Simulation summary

* tetragonal Al₂Hf₃ (P4/mbm): r²SCAN volume 20 Å³ per atom
* Pa2Rh3Pd3 (Im-3m): PET-MAD, quasi-harmonic to first order, on a structure that the potential relaxed and DFT didn't thermal expansion along c at 300 K by a learned potential 7.1 10⁻⁶/K
* hexagonal HgZr₂C (P6₃/mmc): GGA-PBEsol energy of formation -0.7 eV per atom
* tetragonal Ir₂SrSi₂ (I4/mmm): anisotropic Eliashberg theory in PBEsol superconducting temperature by anisotropic Eliashberg theory 0.0 K
* RbAg7S4 (P4/n): HSE calculated least direct gap 1.23 eV
* TiSb2O6 (P3): r²SCAN+rVV10 energy of formation -2.1 eV per atom
* orthorhombic InBaRbAs₂ (Cmc2₁): HSE calculated band gap 0.7 eV
* orthorhombic Ag₂Ca (Imma): r²SCAN energy of formation -0.3 eV per atom [lab value: formation enthalpy = -0.2498 eV/atom (KHg2 type, solution calorimetry)]